We ran DD-r2SCANH on the neutral B self-interstitial in AlGaBAs₃ in #8 (36-atom cell) (remark: doubtful) and found that its net spin moment of the cell is 0.500 μB and its largest spin moment on one atom is 0.026 μB. We ran MACE-MPA-0 (machine-learned potential) on a ZnRhZrMg(110) slab in #216 (4.5 Å film) and found that its surface energy is 1.17 J/m². When a Sn-for-Sb substitution in Sc₄SbTe₃ in #65 (1 in 4) is calculated with BEEF-vdW (remark: doubtful: it includes the strain energy of another functional's geometry), the substitution energy is 0.56 eV. When LaSrAsS in #160 is calculated with N12-SX, the calculated band gap is 1.31 eV. When ordered MnCo₄Al₁.₅In₁.₅ in #6 is calculated with r2SCAN meta-GGA, the net moment is 0.79 μB per atom. When a Li₆NCl₃(112̄0) slab in #164 (3.6 Å film) is calculated with r2SCAN meta-GGA, the surface energy is 0.39 J/m². We ran DFT (PBEsol) on the (100) surface of GeSi3 in P-4m2 (5.8 Å film, hydrogen-capped) and found that its calculated smallest direct gap is 1.345 eV. When a Re-for-vanadium substitution in B2 RuV in #221 (1 in 16) is calculated with r2SCAN+D3(BJ)-ATM, the density of states within about 0.4 eV of the Fermi level is 1.196 states/eV per atom. When a Br-for-S substitution (next to 1 Hf, 1 Sn and 1 Zr) in ordered Hf₀.₅Zr₀.₅SnS₄ in #12 (1 in 32) is calculated with r2SCAN meta-GGA, the lattice constant a is 12.90 Å, the lattice constant b is 7.361 Å, the lattice constant c is 7.372 Å, the mean distance from the doped site to its 3 nearest neighbours is 2.903 Å and the change in volume per atom is 1.223 %. We ran HSE06 hybrid DFT on a Cu₅Au₆(001) slab in #71 (5.9 Å film) and found that its density of states within about 0.2 eV of the Fermi level is 0.227 states/eV per atom. When an Au-for-Te substitution (6-fold site) in Te₄O₉ in #148 (1 in 8) is calculated with MS2 (remark: doubtful: it includes the strain energy of another functional's geometry), the substitution energy is 6.07 eV. We ran r2SCAN meta-GGA on the (110) surface of Ba3Mg2 in P4/mmm (9.1 Å film) and found that its work function is 2.46 eV. When a Sc₅MgSe₆(010) slab in #12 (11.5 Å film) is calculated with DFT (PBEsol), the work function is 3.22 eV. When MgBaGe in #198 is calculated with HSE06 hybrid DFT, the hole mass (harmonic mean over directions) is 0.494 m_e. When a Ge-for-Al substitution in AlPdPt₂ in #69 (1 in 8) is calculated with r2SCAN meta-GGA, the lattice constant a is 7.654 Å, the lattice constant b is 7.717 Å, the lattice constant c is 7.971 Å, the mean distance from the doped site to its 12 nearest neighbours is 2.769 Å and the change in volume per atom is 0.352 %. We ran PET-OMAD-S (machine-learned potential) on PtRhScMg in #111 and found that its energy of formation is -0.92 eV per atom. When neutral antisite Si on the C sublattice (next to 1 C) in SiC in #38 (48-atom cell) is calculated with DD-r2SCANH, the calculated widest gap near the Fermi level is 1.153 eV and the calculated gap between filled and empty levels is 1.153 eV. Experimentally, undoped SiC (6-layer polytype, P63mc) has a band gap of 3.02 eV (an indirect gap, less the exciton's binding energy, at 4.2 K, by photoluminescence). When a neutral vacant Cl site in AgLiCl₂ in #122 (32-atom cell) is calculated with HISS, the calculated widest gap near the Fermi level is 2.091 eV, the calculated gap between filled and empty levels is 1.228 eV, the net spin moment of the cell is 1 μB and the largest spin moment on one atom is 0.139 μB. When a Rb-for-Cs substitution in CaCsAt₃ in #194 (1 in 6) is calculated with r2SCAN meta-GGA (remark: doubtful: a reported test of magnetic order or of stability may not show what is said of it), the mean distance from the doped site to its 12 nearest neighbours is 4.447 Å. We ran optB86b-vdW on a 2D sheet of ZrTeS₄ in #10 (1 layer) and found that its ionization potential is 6.14 eV. We ran r2SCAN meta-GGA on a Te-for-Sb substitution (site 4 of 4) in Al₃In₃As₂Sb₄ in #8 (25% Te) and found that its lattice constant a is 19.31 Å, its lattice constant b is 4.396 Å, its lattice constant c is 8.935 Å, its mean distance from the doped site to its 4 nearest neighbours is 2.854 Å and its change in volume per atom is 1.976 %. When a Cl-for-Br substitution in K2PtCl6-type RuK₂Br₆ (1 in 24) is calculated with DFT-LDA, the density of states within about 0.4 eV of the Fermi level is 0.540 states/eV per atom, the spin polarisation near the Fermi level is -57.72 %, the net spin moment of the cell is 8 μB and the largest spin moment on one atom is 1.395 μB. When a Pb₄SrSe₅(010) slab in #71 (12.2 Å film) is calculated with HSEsol, the calculated band gap is 1.62 eV. We ran HSE06 hybrid DFT on Ni3Cu2Ga in C2/m (remark: doubtful) and found that its calculated band gap is 0.00 eV. When a neutral vacant Ti site (site 1 of 3) in Al₂Ti₃Hf₂C₃ in #160 (40-atom cell, from the pure elements) is calculated with PET-MAD-S 1.6 (machine-learned potential), the defect formation energy is 5.39 eV. We ran BEEF-vdW on Ga₄Ti₂Dy in #139 and found that its calculated band gap is 0.00 eV. When a neutral As vacancy (site 5 of 7) in InGa5AlAs7 in R3m (42-atom cell) is calculated with HSE06 hybrid DFT, the calculated gap between filled and empty levels is 0.000 eV and the largest spin moment on one atom is 0.129 μB. When IrS₂ in #205 is calculated with r2SCAN meta-GGA, the density of states within about 0.4 eV of the Fermi level is 0.654 states/eV per atom. When the (11-20) surface of Au5CuSn6 in P-31m (7.4 Å film) is calculated with HSE06 hybrid DFT, the calculated band gap is 0.00 eV. When a neutral Nb vacancy in Ta2Nb in I4/mmm (27-atom cell) is calculated with DFT (PBEsol), the density of states within about 0.4 eV of the Fermi level is 1.280 states/eV per atom. We ran DFT-LDA on neutral antisite Pd on the Pt sublattice in Pd₂PtBa₄ in #122 (28-atom cell) and found that its density of states within about 0.4 eV of the Fermi level is 0.511 states/eV per atom. We ran PET-OMAD-S+D3(BJ) (machine-learned potential) on Zr3PTe14 in P1 (far pair) (remark: doubtful: the cells may differ in a second way, such as a distortion that only some of them made, so their differences needn't come from the stated change) and found that its interaction energy of the pair (negative for attraction) is -0.060 eV.